In experiments on unstrained BN (P-6m2), the optical gap is 6.04 eV (deep-UV cryogenic micro-photoluminescence of the exciton). r2SCAN meta-GGA predicts that BN [P-6m2] (+1.5% uniaxial strain along [0001], other dimensions held) has a calculated band gap of 4.9 eV. PET-OMAD-S (machine-learned potential) predicts that tetragonal HfAu4Zn3 [P4/mmm] has a lowest optical phonon at the zone centre (negative if imaginary) of 23.04 cm⁻¹. In experiments on MgZn2O3 (alloy, P63mc), the band gap is 3.99 eV (film, optical transmission). HSE06@PBE gives trigonal MgZn2O3 [P3m1] a calculated smallest direct gap of 3.055 eV. DFT (PBEsol) predicts that CaMgSe2 [P4/mmm] has an electron effective mass of 0.28 electron masses. As measured, unstrained NiSn (P63/mmc) has a volume of 18.18 Å³/atom (diffraction). r2SCAN meta-GGA predicts that hexagonal NiSn [P6_3/mmc] (-1.5% uniaxial strain along [0001]) has a volume of 17 Å³ per atom. HSE06 hybrid DFT predicts that trigonal MgScHf [P3m1] has a calculated band gap of 0.0 eV. DFT (PBEsol) gives monoclinic BaSnS2 [Pm] an electron effective mass of 0.31 electron masses. SOGGA gives trigonal TiNbP2 [P-3m1] a volume of 15 Å³ per atom. r2SCAN meta-GGA predicts that trigonal HfV2Rh9 [P-3m1] (+0.8% biaxial strain in the (0001) plane) (remark: without LO-TO splitting) has a highest zone-center phonon of 260 cm⁻¹. HSE06 hybrid DFT gives LiRbNa2Se2 [P4mm] a calculated band gap of 2.6 eV. SevenNet-0 (machine-learned potential) gives cubic Ba4Au4BiSb3 [P-43m] (remark: without LO-TO splitting) a highest zone-center phonon of 103 cm⁻¹. HSE06 hybrid DFT predicts that monoclinic Zr2HgI2Br2 [C2/m] (remark: doubtful: it relaxed to a cell whose proportions differ from the given one's by over 8%) has a formation energy of -1.1 eV per atom. GFN1-xTB (tight binding) gives tetragonal InAl4P3As2 [I-4m2] (remark: without LO-TO splitting) a highest zone-center phonon of 402 cm⁻¹. DFT (PBEsol) predicts that Li3TaSe2Te2 [Cmm2] (+1.5% uniaxial strain along [010]) has a lowest optical phonon at the zone centre (negative if imaginary) of 34.23 cm⁻¹, a mean electronic relative permittivity of 4.008 and a long-wavelength refractive index (mean over directions) of 2.002. r2SCAN meta-GGA predicts that orthorhombic Ba2ZnO3 [Immm] (on the lattice of Sr2ZnO3) has a calculated smallest direct gap of 0.690 eV. DFT (PBEsol) gives monoclinic NaLiSnO3 [C2] (remark: doubtful) a hole mass (harmonic mean over directions) of 2.613 m_e. As measured, InVO4 (Cmcm) has a highest zone-centre phonon of 918 cm⁻¹ (Raman). DFT (PBEsol) predicts that InVO4 [F-43m] (remark: without LO-TO splitting) has a highest zone-center phonon of 984 cm⁻¹. r2SCAN meta-GGA gives trigonal CNb2 [P-3m1] a density of states within about 0.4 eV of the Fermi level of 0.416 states/eV per atom and a highest zone-centre vibration of the computed cell of 637.0 cm⁻¹. DFT (PBEsol) gives orthorhombic CoPt2Cu [Pmmm] a volume of 13 Å³ per atom. DFT (PBEsol) predicts that tetragonal SrMgIn2Al [I-4m2] (remark: without LO-TO splitting) has a highest zone-center phonon of 235 cm⁻¹. r2SCAN meta-GGA gives tetragonal Ca2PtSn [P4/mmm] a formation energy of -0.8 eV per atom. SevenNet-l3i5 (machine-learned potential) predicts that monoclinic Ru2RhPt [P2/m] (remark: without LO-TO splitting) has a highest zone-center phonon of 205 cm⁻¹. DFT-LDA predicts that MgNiCuZn [F-43m] (at 2.5 GPa) has a volume of 12 Å³ per atom. r2SCAN meta-GGA predicts that tetragonal Al2SiSe [I-42d] has a lattice constant a of 5.703 Å, a lattice constant c of 11.53 Å, a density of 2.853 g/cm³, a mean distance to the nearest neighbour of 2.447 Å and a mean distance from Si to its 4 nearest neighbours of 2.414 Å.